crystal	space group	case	functional	remark	result	expt.
monoclinic Nb6C5	-	(110) facet, 9.1 Å film	PBE	-	work function 3.34 eV	-
PdNiGaAs	Pmn21, orthorhombic	(010) facet, 5.6 Å film	r2SCAN	-	computed band gap 0.00 eV	-
hexagonal CrSi2	-	(0001) facet, 10.6 Å film	PBE	doubtful	mean distance to the nearest neighbour 2.407 Å; distance between the film's outermost nuclei 8.582 Å; shortest distance between two atoms 2.340 Å	-
NbSe2	P63/mmc, hexagonal	two-dimensional structure, 1 layer	rVV10	-	work function 5.61 eV	NbSe2 (P63/mmc): work function = 5.9 eV
LaTaO4	Cmc21, orthorhombic	(010) facet, 7.5 Å film	vdW-DF-C09	-	ionization energy 6.30 eV	-
GeSiN2O	P21, monoclinic	-	SevenNet-0 (machine-learned potential)	-	formation energy -1.14 eV/atom	-
MgO	-	neutral missing Mg atom, 32-atom cell, O-rich	AM05	doubtful: it includes the strain energy of another functional's geometry	formation energy 3.07 eV	-
Al2InGa3Sb6	P31m, trigonal	Si-for-Ga substitution, 1 in 9	PBE	doubtful: it includes the strain energy of another functional's geometry	substitution energy 1.12 eV	-
SnGeSb2Te5	Cm, monoclinic	(010) facet, 12.4 Å film	r2SCAN	-	electron affinity 3.99 eV	-
CdNi2Br6	C2/m, monoclinic	-	rev-vdW-DF2	-	volume 25.3 Å³/atom	-
β-GaAlO3	C2/m, monoclinic	(100) facet, 5.9 Å film	GLLB-SC	-	computed band gap 5.82 eV	GaAlO3 (alloy, R-3c): band gap = 6.45 eV (film, XPS energy-loss onset)
Fe3CoB4	Amm2	neutral B vacancy (site 1 of 3), 24-atom cell, from the pure elements	PBEsol	-	formation energy 1.52 eV	-